DFT results

With evGW0@r2SCAN, we obtain for LaSeO$_{3}$F (P$\bar{1}$, triclinic) (uniaxially strained by -1.5% along [001]) a calculated smallest direct gap of 7.467 eV.
Calculations on LuPdSi (P6$_{3}$/mmc, hexagonal) with N12 yield a formation energy of -1.0 eV per atom.
With B3LYP, we obtain for Cu$_{2}$SiS$_{3}$ (Cmc2$_{1}$, orthorhombic) (uniaxially strained by -2% along [100]) a calculated band gap of 2.7 eV. In experiments on unstrained Cu2SiS3 (Cc), the band gap is 2.56 eV (powder).
With mBEEF, we obtain for Fr2Li2ZnCuPo4 (C222) a calculated band gap of 0.0 eV.